Na$_{3}$TeF (Pm-3m) was studied in DFT-PBEsol, where its volume equals 20.4 Å³/atom. Within OFR2, Al$_{2}$GaIn$_{2}$P$_{5}$ (I-4m2) is found to have a volume of 22.2 Å³/atom. Within MS0, V$_{2}$LuLaO$_{8}$ (I-4m2) is found to have a volume of 14.0 Å³/atom. AlAsO4 (P2/c) was studied in DFT-PBEsol, where its volume equals 8.9 Å³/atom. When AlAsO4 (P3121) is measured, the volume is 13.66 Å³/atom (diffraction). Within DFT-PBEsol, Heusler SnCo$_{2}$Hf (Fm-3m) is found to have a volume of 14.6 Å³/atom. In experiments on SnCo2Hf (Fm-3m), the volume is 15.03 Å³/atom (diffraction). TiCs$_{2}$F$_{6}$ (P-3m1) was studied in r2SCAN+SOC, where its volume equals 18.5 Å³/atom. When it is measured, the volume is 18.59 Å³/atom (295 K, diffraction). VRu2Si (P4/mmm) was studied in PET-OMAD-S (machine-learned potential), where its volume equals 12.6 Å³/atom. Within MACE-MPA-0 (machine-learned potential), 3R-CuScO$_{2}$ ((11-20)-plane biaxial strain: +1.5%) is found to have a volume of 13.4 Å³/atom. In the lab, unstrained CuScO2 (R-3m) shows a volume of 12.75 Å³/atom (diffraction). Within DFT-PBEsol, RbBr (P63/mmc) is found to have a volume of 39.9 Å³/atom. Measurements on RbBr (Fm-3m) find a volume of 40.65 Å³/atom (diffraction). PSe$_{2}$ (C2) was studied in r2SCAN+D3(BJ), where its volume equals 26.3 Å³/atom. Within DFT-HSE06, SrCaO4 (P2/c) is found to have a volume of 13.9 Å³/atom. Within DFT-PBEsol, AgZr$_{4}$Hf (P4/mmm) is found to have a volume of 21.1 Å³/atom. PdCuSb2 (P-3m1) was studied in WC, where its volume equals 20.0 Å³/atom. NaHS (I4/m) was studied in PET-OMat-S (machine-learned potential), where its volume equals 17.7 Å³/atom. Within HISS, ordered PbS$_{0.8}$Te$_{0.2}$ (R-3m) is found to have a volume of 27.8 Å³/atom. Al$_{3}$Rh$_{2}$Ta (P4/mmm) was studied in PET-MAD-S 1.6 (machine-learned potential), where its volume equals 14.3 Å³/atom. Within MACE-MPA-0 (machine-learned potential), CuBO$_{2}$ (C2/m) is found to have a volume of 11.5 Å³/atom. Hf$_{2}$CN$_{4}$ (P-3m1) (uniaxially strained by +2% along [0001]) was studied in DFT-r2SCAN, where its volume equals 12.3 Å³/atom. Within rev-vdW-DF2, CdI2-type SnSe$_{2}$ ((0001)-plane biaxial strain: +3%) is found to have a volume of 26.7 Å³/atom. Measurements on unstrained SnSe2 (P-3m1) find a volume of 25.73 Å³/atom (diffraction). Within DFT-r2SCAN, ZnRhIr$_{2}$ (Pmm2) is found to have a volume of 13.9 Å³/atom. GaNaSi (P6$_{3}$/mmc) was studied in DFT-PBEsol, where its volume equals 22.3 Å³/atom. Within DFT-r2SCAN, Sb$_{3}$GaN$_{4}$ (P3m1) is found to have a volume of 15.5 Å³/atom. Ti$_{4}$PAsBiSb (P2/m) ((001)-plane biaxial strain: -1.5%) was studied in DFT-PBEsol, where its volume equals 18.4 Å³/atom. Within DFT-r2SCAN, Au$_{5}$AgS$_{2}$F$_{4}$ (C2/m) is found to have a volume of 17.0 Å³/atom. Within HSE06+D3, ordered SiS$_{0.5}$Te$_{1.5}$ (Cm) is found to have a volume of 35.1 Å³/atom. AlPt$_{4}$Ba (F-43m) was studied in DFT-HSE06, where its volume equals 19.0 Å³/atom. NbVAu2 (P4/mmm) was studied in optB88-vdW, where its volume equals 16.6 Å³/atom. Within HISS, Nb2N (P42/mnm) is found to have a volume of 13.4 Å³/atom. Within HISS, NbPd2Cu (P4/mmm) (remark: doubtful: it relaxed to a cell whose proportions differ from the given one's by over 8%) is found to have a volume of 15.2 Å³/atom. Within HSEsol, BVO$_{4}$ (I-4) is found to have a volume of 14.5 Å³/atom. Within DFT (LDA), AuNiTaTi (P4mm) is found to have a volume of 14.7 Å³/atom. AlGa$_{2}$AsSb$_{2}$ (I-4m2) was studied in DFT (LDA), where its volume equals 20.9 Å³/atom.